First-principles data

In experiments on AlGa3N4 (alloy, P63mc), the band gap is 3.95 eV (film, 106 nm, 300 K, spectroscopic ellipsometry). AlGa3N4 (P-43m) was studied in DFT-PBEsol, where its calculated Eg equals 2.3 eV.
tetragonal lead titanium oxide (PbTiO₃) (P4mm) ((001) biaxial strain, ε = +3%) was studied in optB88-vdW, where its calculated Eg equals 1.7 eV.